{"compound": "SnSeTe", "system": "sheet", "method": "PBEsol+SOC", "remark": "doubtful", "work function φ [eV]": 5.06}
{"compound": "rhombohedral yttrium oxide fluoride", "space_group": "R-3m", "system": "C2/m starting geometry", "method": "r2SCAN", "formation energy per atom [eV/atom]": -4.26, "observed": "formation enthalpy = -1235 kJ/mol, or -4.266 eV/atom (powder, 298 K, oxide melt drop solution calorimetry)"}
{"compound": "tungsten diarsenide (WAs2)", "space_group": "I4/mmm", "method": "r2SCAN", "remark": "doubtful: it includes the strain energy of another functional's geometry", "formation energy per atom [eV/atom]": 0.29}
{"compound": "elemental iron (Fe)", "space_group": "I4/mmm", "system": "[100] axis strained uniaxially by -1.6%", "method": "SevenNet-0 (machine-learned potential)", "remark": "doubtful", "E_strain [meV/atom]": 0.713, "axial stress under uniaxial loading (tensile positive) [GPa]": -1.537}
{"compound": "Pb4SSeTe2", "space_group": "P4/mmm", "system": "+3% [001]/[110] shear strain", "method": "PET-OMAD-S (machine-learned potential)", "E_strain [meV/atom]": 0.814, "stress in shear [GPa]": 0.286}
{"compound": "MoO6W", "space_group": "P4/mmm", "system": "at 7.5 GPa", "method": "MACE-MPA-0 (machine-learned potential)", "volume per atom [Å^3/atom]": 13.8}
{"compound": "MoN2W", "space_group": "C2/m", "method": "PBEsol", "formation energy per atom [eV/atom]": -0.53}
{"compound": "rock-salt tin antimonide", "system": "[001] axis strained uniaxially by +0.5%", "method": "SCAN", "volume per atom [Å^3/atom]": 28.8, "observed": "unstrained SnSb (Fm-3m): volume = 28.79 Å³/atom (diffraction)"}
{"compound": "MnPtNi6", "space_group": "P4/mmm", "system": "+2% uniaxial strain along [110]", "method": "PBEsol", "volume per atom [Å^3/atom]": 11.3}
{"compound": "GePd2Ru2Si", "space_group": "P-6m2", "method": "PBE", "remark": "doubtful: it includes the strain energy of another functional's geometry", "formation energy per atom [eV/atom]": -0.11}
{"compound": "indium mononitride (InN)", "space_group": "P6_3/mmc", "method": "revPBE", "calculated band gap [eV]": 0.00, "observed": "InN (wurtzite, P63mc): band gap = 0.7 eV (298 K, approximate)"}
{"compound": "B2PN", "system": "sheet, -0.8% uniaxial strain along a shortest lattice vector", "method": "LAK", "harmonic average of the effective mass of holes over crystal directions [mₑ]": 0.296}
{"compound": "hexagonal close-packed zirconium", "system": "[11-20] axis strained uniaxially by +1%", "method": "PET-OMat-S (machine-learned potential)", "volume per atom [Å^3/atom]": 23.5, "observed": "unstrained Zr (P63/mmc): volume = 23.28 Å³/atom (diffraction)"}
{"compound": "WO3", "space_group": "P-421m", "method": "CHGNet 0.3.0 (machine-learned potential)", "volume per atom [Å^3/atom]": 14.5, "observed": "WO3 (P21/c): volume = 13.22 Å³/atom (diffraction)"}
{"compound": "GeS4Sc2", "space_group": "I-4m2", "method": "PBE", "lowest zone-center optical phonon frequency (negative if imaginary) [cm^-1]": -42.88}
{"compound": "silicon(IV) oxide (SiO2)", "space_group": "P6_222", "system": "-3% biaxial strain parallel to (0001)", "method": "HSE06@PBE", "calculated direct band gap [eV]": 7.487, "observed": "unstrained SiO2 (P42/mnm): optical gap = 8.75 eV (single crystal, 290 K, optical absorption threshold)"}
{"compound": "CGe2O2", "system": "2D sheet, under an in-plane biaxial strain of +1.5%", "method": "PBE+D3(BJ)", "E_strain [meV/atom]": 4.645, "mean in-plane 2D stress (positive = tensile) [N/m]": 2.548}
{"compound": "Bi2RuFeO6", "space_group": "R3", "system": "-3% biaxial strain in the (11-20) plane", "method": "PBEsol", "volume per atom [Å^3/atom]": 11.8}
{"compound": "InGa5As2N8", "space_group": "P-42m", "method": "PBE", "remark": "doubtful: it includes the strain energy of another functional's geometry", "formation energy per atom [eV/atom]": 0.00}
{"compound": "scandium sesquioxide (Sc2O3)", "space_group": "R-3c", "method": "LDA", "calculated band gap [eV]": 4.15, "observed": "Sc2O3 (bixbyite, Ia-3): band gap = 6.3 eV"}
{"compound": "AlInO3", "space_group": "R3c", "method": "PBE", "calculated direct band gap [eV]": 2.171}
{"compound": "titanium(IV) oxide (TiO2)", "space_group": "P3_221", "method": "GFN1-xTB (tight binding)", "volume per atom [Å^3/atom]": 17.0, "observed": "TiO2 (P42/mnm): volume = 10.41 Å³/atom (diffraction)"}
{"compound": "Ni2CuSn", "space_group": "Fm-3m", "method": "r2SCAN", "average DOS within approximately ±0.2 eV of the Fermi level [states/eV per atom]": 0.513, "average Fermi velocity [10⁵ m/s]": 6.546}
{"compound": "CuFe2Ni", "space_group": "Cm", "method": "PBEsol", "volume per atom [Å^3/atom]": 11.1}